Computed values

We ran r2SCAN on monoclinic Al3 Ga1 N4 in Cm and found that its electron effective mass is 0.28 m_e. We ran PET-OMat-S (machine-learned potential) on NiAs-type vanadium monosulfide and found that its volume is 13.3 Å³/atom. In experiments on it, the volume is 14.21 Å³/atom (diffraction). We ran r2SCAN on monoclinic Ag1 Au2 Pt3 in C2 (-0.8% biaxial strain in the (001) plane) and found that its longest distance from Ag to its first shell of neighbours is 2.909 Å and its strain normal to the (001) plane is 0.904 %. When trigonal Ag1 Co1 F6 Sc1 in P321 is calculated with r2SCAN, the largest spin moment on one atom is 2.780 μB. We ran B3LYP on cubic CdGa$_2$S$_4$ (cadmium thiogallate) in Fd$\bar{3}$m and found that its calculated smallest direct gap is 3.070 eV. Experimentally, CdGa2S4 (thiogallate, I-4) has a smallest direct gap of 3.25 eV (300 K, forbidden transition, optical). When Al4Ga3P5As2 in R3m is calculated with PET-OMAD-S (machine-learned potential) (remark: without LO-TO splitting), the highest zone-center phonon is 456 cm-1. When In2GaAlN4 in Pm is calculated with GLLB-SC, the electron effective mass is 0.15 m_e. We ran PET-OMat-S (machine-learned potential) on trigonal Al1 As3 Ga1 In1 in P3m1 and found that its elastic constant C44 is 27.50 GPa, its Poisson's ratio (Hill average) is 0.265, its Vickers hardness (empirical estimate) is 4.806 GPa, its longitudinal speed of sound in a polycrystal is 4.596 km/s, its transverse speed of sound in a polycrystal is 2.598 km/s and its elastic Debye temperature is 291.8 K. We ran HSE06 on hexagonal Ag1 As1 Ba1 in P6$_3$/mmc (+1.5% uniaxial strain along [0001]) and found that its calculated band gap is 0.54 eV. We ran HSE06@PBE on trigonal Mo3 Se6 Te2 W1 in P3m1 (+2% uniaxial strain along [1-100]) and found that its calculated band gap is 1.11 eV. When orthorhombic Hf2 K1 O6 Y1 in Amm2 is calculated with MACE-MPA-0 (machine-learned potential), the lowest optical phonon at the zone centre (negative if imaginary) is -51.19 cm⁻¹. We ran MACE-MPA-0+D3(BJ) (machine-learned potential) on 2H-SnS2 in P-3m1 (+0.5% biaxial strain in the (0001) plane) (remark: without LO-TO splitting) and found that its highest zone-center phonon is 316 cm-1. Measurements on unstrained SnS2 (P-3m1) find a highest zone-centre phonon of 339 cm⁻¹ (single crystal, room-temperature far-infrared reflectivity).